[the study of doping limits (r²SCAN, against HSE06's band edges)] rock-salt MgS: p-type doping limit above the VBM = 0.02 eV, n-type doping limit below the conduction band minimum = 0.10 eV
[r2SCAN meta-GGA] Nb6AuSb in Pm-3, (111) surface: surface energy per unit area = 2.0 J/m2
[r2SCAN meta-GGA] Zn8Rh4Ca in I4/mmm, no. 139, non-spin-polarized: enthalpy of formation = -0.4 eV/atom
[r²SCAN+U] Ti2CrO5 in P-1, no. 2: mass per unit volume = 4.48 g/cm^3, energy relative to the most stable decomposition products = -1 meV atom⁻¹
[the study of a defect (r²SCAN+rVV10, against HSE06's band edges)] Mg2TeSe in R3m, no. 160, Bi dopant on a Te site: defect formation energy (DFE) with E_F at the center of the band gap, under defect-favoring growth conditions = 1.33 eV
[r²SCAN+rVV10] La6Rh3Ir in P21/m: shear modulus G = 14 GPa, elastic modulus = 38 GPa
[r2SCAN meta-GGA] SnIr7 in Fm-3m, no. 225: magnetic moment per atom = 0.0 μB per atom
[r2SCAN meta-GGA] RhLa2Ge3 in P6/mmm, no. 191: shear modulus G = 52 GPa, elastic modulus = 130 GPa
[r2SCAN meta-GGA] Pb8Mn11(0 0 1) slab in Pnma, no. 62: surface energy per unit area = 0.7 J/m2
[r2SCAN meta-GGA] Mg2BaN2 in P-3m1, no. 164: computed electronic band gap = 1.4 eV
[r2SCAN meta-GGA] TiHfAs in Pnma, no. 62 (remark: the magnetic order is undecided): magnetic moment per atom = 0.0 μB per atom
[r²SCAN+rVV10] SrK4I6 in R-3c, no. 167: shear modulus G = 6 GPa, elastic modulus = 16 GPa
[HSE06 hybrid DFT] Cd2Si2SbAs3 in C2, no. 5: computed electronic band gap = 1.1 eV
[r²SCAN+D4] TaTeS(0 0 1) slab in P2_1/m, no. 11: surface energy per unit area = 0.1 J/m2
[DFT (PBEsol)] TlCu4Se3 in P4/mmm: enthalpy of formation = -0.2 eV/atom
[r2SCAN meta-GGA] Ga3Ho in P6_3/mmc, no. 194: average volume per atom = 19 Å3/atom [experiment: Ga3Ho (Pm-3m): volume 18.87 Å³/atom (diffraction)]